DFT results

Within DFT-PBE, PbPtCo2O4 (space group P2/m, No. 10) is found to have an atomic volume of 11.9 Å³/atom. GeSnS3Se (space group P3m1) was studied in PBE+D3(BJ), where its atomic volume equals 21.6 Å³/atom. As measured, unstrained MgAu (Pm-3m) has a volume of 17.31 Å³/atom (diffraction). Within PET-OMat-S (machine-learned potential), B2 MgAu (+1.5% isotropic strain within the (111) plane) is found to have an atomic volume of 18.4 Å³/atom. Ag2ZnTiO4 (space group P-3m1, No. 164) was studied in MACE-MPA-0 (machine-learned potential), where its atomic volume equals 12.8 Å³/atom. Within DFT-PBE, NiPdRh4S8 (space group F-43m) (at 1.5 GPa) is found to have an atomic volume of 16.8 Å³/atom. Within DFT-r2SCAN, TaMg (space group Pm-3m, No. 221) is found to have an atomic volume of 18.3 Å³/atom. ordered Hg0.875Zn0.125Se0.375Te0.625 (space group R3m, No. 160) was studied in PET-OMAD-S (machine-learned potential), where its atomic volume equals 31.6 Å³/atom. GaAlP2 (space group P3m1) (-1% uniaxial strain along [1-100]) was studied in DFT-PBEsol, where its atomic volume equals 20.3 Å³/atom.